DFT results

[PET-OMat-S (machine-learned potential)] Ba₂Mg₃Hf₂Co₂ in P2/m: bulk modulus K = 40 GPa
[PBEsol] ordered K₀.₅Na₀.₅SbO₃ in R3: bulk modulus K = 59 GPa
[PBE] ordered K₀.₅Rb₁.₅HgO₂ in Amm2: bulk modulus K = 24 GPa
[EAM (force field)] CoNi₂Cu₂ in I4/mmm: bulk modulus K = 154 GPa
[PBE] ordered Ba₀.₅Sr₀.₅ZrO₃ in I4̄2m: bulk modulus K = 143 GPa
[PET-OMAD-S (machine-learned potential)] ordered Ba₀.₇₅Sr₀.₂₅ in Fm3̄m: bulk modulus K = 9 GPa
[MACE-MPA-0 (machine-learned potential)] Ga3PAsSb in P3m1: bulk modulus K = 58 GPa
[PBE+D3(BJ)] ordered Mg₀.₅Cd₀.₅O in P4/mmm: bulk modulus K = 136 GPa
[SevenNet-0 (machine-learned potential)] Al₆SbAs₄P in Cm: bulk modulus K = 68 GPa
[PBEsol] ScInAl₂O₆ in P3̄m1: bulk modulus K = 202 GPa
[PBE] Y2Al3In3N8 in Cmm2: bulk modulus K = 136 GPa
[PET-MAD-S 1.6 (machine-learned potential)] Nb₅VSn₂ in P4̄m2: bulk modulus K = 138 GPa
[SevenNet-l3i5 (machine-learned potential)] ordered LiTa₀.₅Nb₀.₅O₃ in R3: bulk modulus K = 109 GPa
[MACE-MPA-0 (machine-learned potential)] Sc₅Al₂N₇ in C2/m: bulk modulus K = 218 GPa
[revPBE+D3] B3 aluminium phosphide: bulk modulus K = 87 GPa [expt.: bulk modulus = 95 GPa]
[SevenNet-0 (machine-learned potential)] FeCoNi in I4mm (remark: doubtful: it relaxed to a cell whose proportions differ from the given one's by over 8%): bulk modulus K = 57 GPa [expt.: FeCoNi (alloy, Fm-3m): bulk modulus = 177 GPa (from single-crystal sound velocities)]
[r²SCAN] TaNb3C4 in Pm-3m: bulk modulus K = 319 GPa
[r²SCAN] K2NiAs2 in Cmcm: bulk modulus K = 24 GPa
[MACE-MPA-0 (machine-learned potential)] InGaO3 in R3m: bulk modulus K = 158 GPa
[PBEsol] Pb2ZrTiO6 in P4/mmm: bulk modulus K = 179 GPa [expt.: PbZr0.5Ti0.5O3 (alloy): bulk modulus = 76 GPa (ceramic, sample possibly porous)]
[MACE-MPA-0 (machine-learned potential)] NbVO4 in I41md: bulk modulus K = 196 GPa
[revPBE+D3(BJ)] CsKAgSbCl₆ in F4̄3m: bulk modulus K = 28 GPa
[PBE] Mg₂BeCd₂Te₅ in R3m: bulk modulus K = 37 GPa
[EAM (force field)] Co₂Ni₂Cu₃Pd in Pmm2: bulk modulus K = 139 GPa